{"compound": "γ-MgH₂", "space_group": "#60", "method": "PBEsol", "atomic volume [Å³ per atom]": 9.8, "experiment": "MgH2 (P42/mnm): volume = 10.27 Å³/atom (diffraction)"}
{"compound": "Zn₃(PO₄)₂", "space_group": "#14", "method": "r²SCAN", "atomic volume [Å³ per atom]": 11.2, "experiment": "Zn3(PO4)2 (C2/c): volume = 12.80 Å³/atom (diffraction)"}
{"compound": "YAcS3", "space_group": "Pnma", "method": "r2SCAN+rVV10", "atomic volume [Å³ per atom]": 26.2}
{"compound": "Y3Zr5C7", "space_group": "Pmmm", "method": "r²SCAN", "atomic volume [Å³ per atom]": 15.1}
{"compound": "SrCa₂(O₂)₃", "space_group": "#15", "method": "r2SCAN+rVV10", "atomic volume [Å³ per atom]": 13.2}
{"compound": "Zr-V-Ga compound ZrV₂Ga₄", "space_group": "#139", "method": "r²SCAN", "atomic volume [Å³ per atom]": 15.5}
{"compound": "EuCuSeF", "space_group": "#129", "method": "r²SCAN", "atomic volume [Å³ per atom]": 17.7, "experiment": "volume = 18.14 Å³/atom (diffraction)"}
{"compound": "tetragonal Ba₂YTaO₆", "method": "r²SCAN", "atomic volume [Å³ per atom]": 15.1}
{"compound": "Cu₄HfS₄ (copper hafnium sulfide)", "space_group": "#111", "method": "HSE06+D3", "atomic volume [Å³ per atom]": 18.4}
{"compound": "KNaPtH₆ (potassium sodium platinum hydride)", "space_group": "#216", "method": "r²SCAN", "atomic volume [Å³ per atom]": 13.0}
{"compound": "BaNi2B2C", "space_group": "I4/mmm", "method": "r²SCAN", "atomic volume [Å³ per atom]": 12.6}
{"compound": "Cs-Hg compound CsHg", "space_group": "#166", "method": "r²SCAN", "atomic volume [Å³ per atom]": 59.2}
{"compound": "Na3RhF6", "space_group": "P21/c", "method": "r²SCAN", "atomic volume [Å³ per atom]": 12.5}
{"compound": "Nd4N2Se3", "space_group": "C2/m", "method": "r²SCAN", "atomic volume [Å³ per atom]": 25.6, "experiment": "Nd4N2Se3 (C2/c): volume = 23.47 Å³/atom (diffraction)"}
{"compound": "RaNi₁₂B₆ (radium nickel boride)", "space_group": "#36", "method": "r²SCAN", "atomic volume [Å³ per atom]": 10.6}
{"compound": "Zr₂Pt₂GaSb (zirconium platinum gallium antimonide)", "space_group": "#26", "method": "r²SCAN", "atomic volume [Å³ per atom]": 18.8}
{"compound": "K6MgO4", "space_group": "P63mc", "method": "r²SCAN", "atomic volume [Å³ per atom]": 18.5}
{"compound": "La2ThSi4", "space_group": "P6/mmm", "method": "r2SCAN+rVV10", "atomic volume [Å³ per atom]": 24.6}
{"compound": "Mg₃(BO₃)₂", "space_group": "#167", "method": "r²SCAN", "atomic volume [Å³ per atom]": 9.2, "experiment": "Mg3(BO3)2 (Pnnm): volume = 9.29 Å³/atom (diffraction)"}
{"compound": "As4Se6", "space_group": "Fd-3m", "method": "r2SCAN+rVV10", "atomic volume [Å³ per atom]": 36.9, "experiment": "As4Se6 (P21/c): volume = 25.62 Å³/atom (diffraction)"}
{"compound": "LaN (lanthanum nitride)", "space_group": "#62", "method": "r²SCAN", "atomic volume [Å³ per atom]": 18.7, "experiment": "LaN (Fm-3m): volume = 18.30 Å³/atom (diffraction)"}
{"compound": "ScNbO₄ (scandium niobium oxide)", "space_group": "#14", "system": "no spin", "method": "r²SCAN", "atomic volume [Å³ per atom]": 11.9}
{"compound": "Sn₃Sb₂Se₆", "space_group": "#62", "method": "r²SCAN", "atomic volume [Å³ per atom]": 28.7}
{"compound": "CuFe₂S₆ (copper iron sulfide)", "space_group": "#14", "method": "r2SCAN+rVV10", "atomic volume [Å³ per atom]": 14.0}
{"compound": "Nb₂Mo₃O₁₄ (niobium molybdenum oxide)", "space_group": "#8", "method": "r2SCAN+rVV10", "atomic volume [Å³ per atom]": 13.2}
{"compound": "SrCu₂(BO₃)₂", "space_group": "#140", "method": "r²SCAN", "atomic volume [Å³ per atom]": 12.3, "experiment": "volume = 12.25 Å³/atom (diffraction)"}
{"compound": "La₄NiN (lanthanum nickel nitride)", "space_group": "#12", "method": "r²SCAN", "atomic volume [Å³ per atom]": 26.4}
{"compound": "LuYF₆ (lutetium yttrium fluoride)", "space_group": "#174", "method": "r²SCAN", "atomic volume [Å³ per atom]": 13.0}
{"compound": "NaGaTe₂ (sodium gallium telluride)", "space_group": "#122", "method": "r2SCAN+rVV10", "atomic volume [Å³ per atom]": 32.9}
{"compound": "La2NCl3", "space_group": "Ibam", "method": "r²SCAN", "atomic volume [Å³ per atom]": 24.7}
{"compound": "Ca₂H₂S₃", "space_group": "#164", "method": "r²SCAN", "atomic volume [Å³ per atom]": 20.7}
{"compound": "Ni-Cu-Al compound NiCu₂Al₄", "space_group": "#166", "method": "r²SCAN", "atomic volume [Å³ per atom]": 13.7}